C5H4ClN3O2 (Pnma): theory against experiment

### Volume
| source | value | notes |
|---|---|---|
| r²SCAN+rVV10 | 10.32 Å³/atom | calculated |
| expt. | 11.15 Å³/atom | 296 K, diffraction |